Calculated properties

Q: What does PET-MAD-S 1.6 (machine-learned potential) give for Sr2Y intermetallic (#166)?
A: The ΔH_f is 0.19 eV/atom.

Q: What does r²SCAN give for RuPdZnGa intermetallic (#216)?
A: The ΔH_f is -0.42 eV/atom.

Task: estimate the GGA-PBEsol result for ZrCu5Sb (P4/mmm).
Answer: ΔH_f 0.14 eV/atom

Task: estimate the SevenNet-0 (machine-learned potential) result for A15 Mo3Si (Pm-3n).
Answer: ΔH_f -0.44 eV/atom
Experiment gives it a formation enthalpy of -125 kJ/mol (give or take 0.016, at 298 K, by combustion calorimetry).

Q: What does MS-PBEl give for Ta3Te (tantalum telluride) (#223)?
A: The ΔH_f is 0.00 eV/atom.

Q: What does vdW-DF2 give for chalcopyrite ZnSiP2 (I-42d)?
A: The ΔH_f is -0.34 eV/atom.
In experiments on ZnSiP2 (I-42d), the formation enthalpy is -123.9 kJ/mol.

Task: estimate the r²SCAN+SOC result for Rh3Al5 intermetallic (#99).
Answer: ΔH_f -0.54 eV/atom

Task: estimate the PET-MAD-S 1.6 (machine-learned potential) result for Ca3PdAg2 (P4/mmm).
Answer: ΔH_f -0.42 eV/atom

Task: estimate the r²SCAN result for Bi2InTe3SeCl (#8).
Answer: ΔH_f -0.47 eV/atom

Q: What does SevenNet-0 (machine-learned potential) give for MgGaAlSeSTe2 (#1)?
A: The ΔH_f is -0.76 eV/atom.

Task: estimate the r²SCAN result for MgAl2SnAs4 (I-42m).
Answer: ΔH_f -0.51 eV/atom

Q: What does r²SCAN+D4 give for Ag4In (I4/m)?
A: The ΔH_f is -0.05 eV/atom.

Q: What does rVV10 give for ordered Ge0.5Sn0.5S1.5Se0.5 (#6)?
A: The ΔH_f is -0.31 eV/atom.

Q: What does PET-OMat-S (machine-learned potential) give for ordered CaAuAs0.25P0.75 (#44)?
A: The ΔH_f is -0.88 eV/atom.

Q: What does MACE-MPA-0 (machine-learned potential) give for Rb2NaAuO (rubidium sodium gold oxide) (#123)?
A: The ΔH_f is -0.79 eV/atom.

Task: estimate the HSE result for MgZrZn2 intermetallic (#123).
Answer: ΔH_f -0.19 eV/atom

Task: estimate the vdW-DF3-opt2 result for Cd2GeTe4 (#82).
Answer: ΔH_f -0.21 eV/atom

Q: What does r²SCAN give for ScAl3GeO8 (#8)?
A: The ΔH_f is -3.03 eV/atom.

Task: estimate the MS-PBEl result for PtCuS2 (platinum copper sulfide) (#53).
Answer: ΔH_f -0.18 eV/atom

Q: What does MS2 give for CaMg2NSb (#123)?
A: The ΔH_f is -0.80 eV/atom.

Task: estimate the GGA-PBEsol result for ordered Ti0.5Zr0.5TaN2 (#25).
Answer: ΔH_f -1.55 eV/atom

Q: What does WC give for Cu2GaBSe4 (#82)?
A: The ΔH_f is -0.29 eV/atom.

Q: What does BEEF-vdW give for Sr2PdPtGe6 (strontium palladium platinum germanide) (#38) (remark: doubtful: it includes the strain energy of another functional's geometry)?
A: The ΔH_f is -0.52 eV/atom.

Q: What does HSE give for IrAl5 (I4/mcm) (remark: doubtful: it includes the strain energy of another functional's geometry)?
A: The ΔH_f is -0.56 eV/atom.

Task: estimate the r²SCAN result for Pt6Al2B (Fm-3m).
Answer: ΔH_f -0.59 eV/atom

Q: What does r²SCAN give for La3YSb2Se2 (#6)?
A: The ΔH_f is -1.85 eV/atom.

Task: estimate the PBEsol+SOC result for In2Al2AsBi3 (#156).
Answer: ΔH_f 0.05 eV/atom

Q: What does GGA-PBEsol give for ZnSiS3 (R-3)?
A: The ΔH_f is -0.61 eV/atom.

Q: What does r²SCAN+rVV10 give for TaIrRhNi (Pmmm)?
A: The ΔH_f is -0.56 eV/atom.

Task: estimate the DFT-LDA result for MgLaAg2 (R-3m).
Answer: ΔH_f -0.28 eV/atom

Task: estimate the rev-vdW-DF2 result for Ti3S (R-3c).
Answer: ΔH_f -0.67 eV/atom

Q: What does GGA-PBEsol give for LaIrCu intermetallic (#74)?
A: The ΔH_f is -0.45 eV/atom.